Crystal  Symmetry  Theory  Result  lab value
Hg(AsF₆)F  P2₁/c  r2SCAN+rVV10  shear modulus 5.4 GPa; Young's modulus 14.6 GPa; Poisson ratio 0.36; density 5.39 g/cm³; hydrostatic bulk modulus 12.7 GPa; universal anisotropy index 6.6  -
Nb₄CoP  P4/mcc  DFT-r2SCAN  volume 16 Å³ per atom  volume 15.58 Å³/atom (diffraction)
Rb₃TlCe₃Se₈  R3̄m  r2SCAN+rVV10  electrons per atom (filled shells, Rb 4p) 6.0; band centre from the Fermi level (filled shells, Rb 4p) -11.09 eV; electrons per atom (filled shells, Tl 6s) 1.3; band centre from the Fermi level (filled shells, Tl 6s) -5.89 eV; electrons per atom (filled shells, Tl 6p) 1.4; electrons per atom (filled shells, Ce 5d) 1.9  -
CaIrZnGa  C2/m  DFT-r2SCAN  electrons per atom (filled shells, Ir 5d) 8.4; band centre from the Fermi level (filled shells, Ir 5d) -2.56 eV; electrons per atom (filled shells, Zn 3d) 10; band centre from the Fermi level (filled shells, Zn 3d) -7.30 eV; electrons per atom (filled shells, Ga 4s) 1.4; band centre from the Fermi level (filled shells, Ga 4s) -6.75 eV  -
NiP₂O₆ (nickel(II) metaphosphate)  C2/c  r2SCAN+U shifted to the HSE06 gap  refractive index at 589 nm (at 6° from c) 1.66; refractive index at 589 nm (along b) 1.69; refractive index at 589 nm (nearly perpendicular to the bc plane) 1.70  -
BaNi₃  R3̄m  DFT-r2SCAN  energy of formation 0.0 eV per atom  -
Ca2ZnAs2  Ibam  DFT-r2SCAN  mean Bader charge (Ca) 1.44 e; mean Bader charge (Zn) 0.35 e; mean Bader charge (As) -1.61 e  -
Y₈Cu₇MgO₂₀  P1  r2SCAN+U  electrons per atom (filled shells, Y 4d) 1.2; band centre from the valence band top (filled shells, Y 4d) -3.08 eV; electrons per atom (filled shells, Cu 3d) 9.2; band centre from the valence band top (filled shells, Cu 3d) -3.52 eV; electrons per atom (filled shells, O 2p) 5.1; band centre from the valence band top (filled shells, O 2p) -2.49 eV  -